r2SCAN+rVV10 predicts that InSn2Br5 [I4/mcm, no. 140] has a cell volume per atom of 30.4 A^3/atom.
DFT (r2SCAN) gives KNaS [P4/nmm] a calculated density of 2.02 g cm⁻³, a signed distance to the hull of all other phases (positive above) of 6 meV/atom and a cohesive energy per atom of 2.92 eV/atom.
linear response in r2SCAN gives Zr4Ni4Sn3Sb [P-43m] an electron-phonon mass enhancement parameter λ at the r2SCAN level of 0.14.
PET-OMAD, harmonic (on a structure that the potential relaxed and DFT didn't) gives RhSb [P63/mmc] a frequency of the softest zone-centre optic mode with a machine-learning interatomic potential (negative when imaginary) of 112 cm^-1, an ω_max(Γ) (MLIP, no LO-TO splitting) of 226 cm^-1, a phonon ω_min over cell-doubling q (ML potential, < 0 if imaginary) of -28 cm^-1, a frequency of the most unstable phonon mode with a machine-learned interatomic potential (negative, or 0 if all modes are stable) of -28 cm^-1 and a highest phonon frequency from a machine-learned interatomic potential of 239 cm^-1.
DFT (r2SCAN) predicts that ScIn8 [I4/mmm] has a ΔE_f of -0.09 eV/atom.
DFT (r2SCAN) gives BaSrMg2S4 [Cm, no. 8] a calculated density of 3.31 g cm⁻³, a signed distance to the hull of all other phases (positive above) of 51 meV/atom and a cohesive energy per atom of 4.39 eV/atom.
r2SCAN+U predicts that Li3CoF6 [Pna2_1, no. 33] has a ΔE_f of -2.78 eV/atom.
hybrid DFT (HSE06) gives YTiO3Cl [C2/m, no. 12] a calculated smallest valence-to-conduction band separation at the same k-point of 4.95 eV.
r2SCAN+rVV10 gives LiMnAs [P4/nmm, no. 129] a cell volume per atom of 17.9 A^3/atom. Experiment gives it a volume of 18.72 Å³/atom (diffraction).
r2SCAN, from the optical spectrum predicts that Ca3Cd2 [P4/mbm] has a plasma frequency of the conduction electrons of 4.37 eV.
the Bethe-Salpeter equation (on r2SCAN's bands) gives CsRbCa2F6 [Fm-3m, no. 225] an E_b^BSE (lowest singlet exciton) of 1.439 eV, a splitting between the lowest singlet and the lowest bright exciton of 142 meV, a splitting between the lowest singlet and the first non-dark singlet of 142 meV, a total oscillator strength of the lowest bright exciton of 14.15 per nm³, a f_osc (first bright exciton, optimal polarization) of 14.1 per nm³ and an exciton singlet–triplet splitting of 220.3 meV.
r2SCAN+D4 predicts that GeTe [Pmc2_1, no. 26] has a magnetization M of 0.00 Bohr magnetons per atom.
r2SCAN+rVV10 gives Pt3ZnAl5 [I-4m2] a magnetization M of 0.00 Bohr magnetons per atom.
PBEsol, harmonic gives cubic Rb2TiF6 [Fm-3m] a lowest Γ-point optical phonon frequency (PBEsol, negative if imaginary) of 19 cm^-1, a PBEsol maximum zone-center phonon frequency without the nonanalytic term of 588 cm^-1, a lowest phonon frequency at cell-doubling q-points (PBEsol, negative if imaginary) of 27 cm^-1, a most negative phonon frequency (PBEsol, 0 if no imaginary modes) of 0 cm^-1, an upper edge of the PBEsol phonon spectrum of 645 cm^-1 and a PBEsol mean phonon frequency ⟨ω⟩ of 226 cm^-1.
r2SCAN+rVV10 gives Tl2Mo2O7 [P-1, no. 2] a calculated smallest valence-to-conduction band separation at the same k-point of 2.82 eV.
rev-vdW-DF2 predicts that BPS4 [I222] has an interchain binding energy of 120 meV/Å.